Simulation summary

PBEsol run on CdZn7O8 (P3m1), -1% biaxial strain in the (11-20) plane finished: V/N = 12.2 A^3/atom
r2SCAN run on Rb2Ag2HfTe4 (C2/m), +1% biaxial strain in the (001) plane (remark: doubtful: the gap is so narrow that the bands may be crossed or inverted) finished: calculated band gap = 0.13 eV
CHGNet 0.3.0 (machine-learned potential) run on Ca₂OS (Pmmn, #59) finished: V/N = 19.5 A^3/atom
rVV10 run on Ge₂H₈N₂ (P2₁/c, #14) (remark: doubtful) finished: mh* (harmonic average over directions) = 3.002 m_e
PBEsol run on MgBiSeS (R3m, #160) finished: calculated band gap = 0.00 eV
PET-OMAD-S (machine-learned potential) run on titanium molybdenum carbide Ti₃MoC₄ (I4/mmm, #139) finished: elastic stiffness c44 = 131.0 GPa, νH = 0.248, aggregate compressional wave velocity VP = 8.975 km s⁻¹, transverse wave speed cT in a polycrystalline solid = 5.198 km s⁻¹, θD from elastic constants = 799.8 K
rMS-RPBEl run on Ti2Nb3MoC4 (P3m1) finished: electronic density of states near the Fermi level (within about 0.2 eV) = 0.756 states/eV per atom
PBEsol run on LuZrSbO₆ (P312, #149), on the lattice of LaZrSbO6 finished: elastic stiffness c33 = 122.5 GPa, elastic stiffness c44 = 48.71 GPa, νH = 0.253, aggregate compressional wave velocity VP = 5.213 km s⁻¹, transverse wave speed cT in a polycrystalline solid = 2.999 km s⁻¹, θD from elastic constants = 407.8 K
optB88-vdW run on Cd₄Te₃S (Pm-3m, #221) finished: formation energy from the elements = -0.40 eV/atom
PET-OMAD-S (machine-learned potential) run on A15 trivanadium silicide (Pm-3n, #223), +1.5% uniaxial strain along [111] finished: V/N = 12.6 A^3/atom; vs measured: unstrained V3Si (Pm-3n): volume 13.24 Å³/atom (diffraction)
r2SCAN+SOC run on Nb6Sn2As (P-62m), on the lattice of Hf6Sn2As finished: calculated band gap = 0.00 eV
MACE-MPA-0 (machine-learned potential) run on W-Rh-Ni compound W₂RhNi₈ (C2/m, #12) finished: Hill-averaged shear modulus GH = 97.59 GPa, polycrystalline Young's modulus (Hill) = 256.1 GPa, νH = 0.312, aggregate compressional wave velocity VP = 5.512 km s⁻¹, transverse wave speed cT in a polycrystalline solid = 2.880 km s⁻¹, θD from elastic constants = 418.3 K
PET-OMat-S (machine-learned potential) run on Y-Zn-In compound Y₂Zn₂In (P4/mbm, #127) finished: Hill-averaged shear modulus GH = 39.70 GPa, polycrystalline Young's modulus (Hill) = 98.26 GPa, elastic stiffness c11 = 113.8 GPa, elastic stiffness c12 = 37.15 GPa, elastic stiffness c13 = 41.36 GPa, elastic stiffness c33 = 95.51 GPa
HISS run on chromium hafnium tantalum carbide Cr₃Hf₂Ta₃C₈ (P2/m, #10), +3% uniaxial strain along [001] finished: calculated band gap = 0.00 eV
r2SCAN run on Ta₂Sn₂S₆TeSe (Cm, #8) finished: mean radius of the first coordination shell around the tin site = 2.827 Å
r2SCAN+D3(BJ) run on CaSbO₃ (R-3, #148) finished: formation energy from the elements = -2.21 eV/atom
PBEsol run on L10 MnGa (P4/mmm, #123) (remark: not the ground state) finished: ρ = 8.083 g/cm^3, average nearest-neighbour interatomic distance = 2.570 Å, unit-cell parameter a = 2.786 Å, c-axis length = 3.299 Å, average Ga-site bond length (12 nearest neighbors) = 2.642 Å
PET-MAD-S 1.6 (machine-learned potential) run on BeHg₂SSe₂ (Cmc2₁, #36) finished: Hill-averaged shear modulus GH = 24.22 GPa, polycrystalline Young's modulus (Hill) = 64.10 GPa, νH = 0.323, aggregate compressional wave velocity VP = 3.613 km s⁻¹, transverse wave speed cT in a polycrystalline solid = 1.847 km s⁻¹, θD from elastic constants = 215.4 K
PBEsol run on Mg2AlSbN4 (Pmn21) finished: calculated Eg^dir = 1.652 eV
PBEsol+SOC run on Fe3Ir (P4/mmm) finished: magnetic moment = 2.17 Bohr magnetons per atom
LDA run on HoSe (holmium monoselenide) (I4/mmm, #139), +3% uniaxial strain along [100], other dimensions held finished: electronic density of states near the Fermi level (within about 0.4 eV) = 4.851 states/eV per atom, maximum atom-resolved spin moment = 3.392 Bohr magnetons
rev-vdW-DF2 run on TiPtO4 (C2/m) finished: formation energy from the elements = -1.77 eV/atom
HSE06 run on Nb-Ag compound NbAg₂ (P6/mmm, #191), +2.25% shear strain between [0001] and [1-100] finished: electronic density of states near the Fermi level (within about 0.2 eV) = 0.208 states/eV per atom, average Fermi velocity = 6.512 10⁵ m/s, energy difference ΔE with respect to the unstrained lattice = 1.122 meV/atom, stress in shear = 0.905 GPa
vdW-DF2 run on barium platinum palladium antimonide Ba₂Pt₂Pd₂Sb₃ (I-4m2, #119) finished: electronic density of states near the Fermi level (within about 0.2 eV) = 0.477 states/eV per atom
rMS-RPBEl run on InTi3Bi5 (P6/mmm) (remark: doubtful) finished: electronic density of states near the Fermi level (within about 0.2 eV) = 0.706 states/eV per atom
HSE06 run on NaNCO (R3m), +1.2% biaxial strain in the (0001) plane finished: calculated band gap = 5.85 eV
vdW-DF run on ZrSiS (zirconium silicon sulfide) (P4/nmm, #129), -3% biaxial strain in the (110) plane finished: V/N = 17.1 A^3/atom; vs measured: unstrained ZrSiS (P4/nmm): volume 16.86 Å³/atom (diffraction)
r2SCAN run on Mo₄Cr₃WMn₄Al₄ (P-43m, #215) (remark: doubtful) finished: electronic density of states near the Fermi level (within about 0.4 eV) = 0.657 states/eV per atom, degree of spin polarisation around EF = 28.08 %, maximum atom-resolved spin moment = 3.385 Bohr magnetons
TM run on Mg2RuAl (P63/mmc) finished: formation energy from the elements = -0.12 eV/atom
LDA run on Co-Ru compound Co₄Ru₅ (I4/mmm, #139), -1% uniaxial strain along [110] finished: electronic density of states near the Fermi level (within about 0.2 eV) = 1.227 states/eV per atom
PBEsol run on Ti-Fe-Rh compound Ti₅Fe₄Rh (P4/mmm, #123) finished: electronic density of states near the Fermi level (within about 0.2 eV) = 0.668 states/eV per atom, degree of spin polarisation around EF = 19.99 %, Hill-averaged shear modulus GH = 81.87 GPa, polycrystalline Young's modulus (Hill) = 217.0 GPa, elastic stiffness c11 = 348.8 GPa, elastic stiffness c12 = 113.7 GPa
r2SCAN+SOC run on Mo₃CAs (Cmcm, #63), +1.5% biaxial strain in the (001) plane finished: V/N = 13.9 A^3/atom